Simulation summary

Q: What does PBEsol give for a sheet of HfZrSn2Se8 (on the lattice of HfZrSn2S8)?
A: The computed E_gap is 0.33 eV.

Task: estimate the LDA result for ZrNbNi2Si4 (Pmmm).
Answer: computed E_gap 0.00 eV

Q: What does HSEsol give for CuBiSeCl2 (Cmcm) (+2.4% biaxial strain in the (001) plane)?
A: The computed E_gap is 1.63 eV.
Measurements on unstrained CuBiSeCl2 (Pnma) find a band gap of 1.33 eV (powder, 300 K, diffuse reflectance).

Q: What does PBEsol give for InGa3O6 (R3)?
A: The computed E_gap is 2.15 eV.
As measured, (In0.25Ga0.75)2O3 (alloy) has a band gap of 4.55 eV (PLD film).

Q: What does vdW-DF2 give for SiO2 (Pna21) (+3% biaxial strain in the (001) plane, other dimensions held)?
A: The computed E_gap is 5.43 eV.
Measurements on unstrained SiO2 (phase not stated) find a band gap of 9.0 eV (300 K).

Task: estimate the LDA result for Au5Ag6In3 (P3m1).
Answer: computed E_gap 0.00 eV

Task: estimate the mBJ result for La3Ge2N3O4 (Immm).
Answer: computed E_gap 1.34 eV

Q: What does PBE+D3(BJ) give for SiS2 (P42/mnm)?
A: The computed E_gap is 0.00 eV.

Q: What does LDA give for PtCu2Al3 (P4/mmm)?
A: The computed E_gap is 0.00 eV.

Task: estimate the PBE result for Zr4CN3 (Cmmm) (-2% uniaxial strain along [001]).
Answer: computed E_gap 0.00 eV

Q: What does PBE+U give for HfZrSi2O8 (C222) (on the lattice of HfZrTi2O8)?
A: The computed E_gap is 3.59 eV.

Task: estimate the HSE06 result for BaSrOSe (P4/mmm).
Answer: computed E_gap 2.90 eV

Task: estimate the LDA result for rutile (TiO2) (at 4.5 GPa).
Answer: computed E_gap 1.76 eV
In experiments on TiO2 (rutile, P42/mnm) at ambient pressure, the band gap is 3.05 eV (approximate).

Task: estimate the HSE06 result for Al2TeSe (R3m) (+2.25% shear strain between [11-20] and [0001]).
Answer: computed E_gap 1.59 eV

Task: estimate the r²SCAN+SOC result for cubic K2TeCl6 (Fm-3m).
Answer: computed E_gap 2.56 eV

Task: estimate the HSE06 result for ScLuAl2Se6 (P21/c).
Answer: computed E_gap 1.38 eV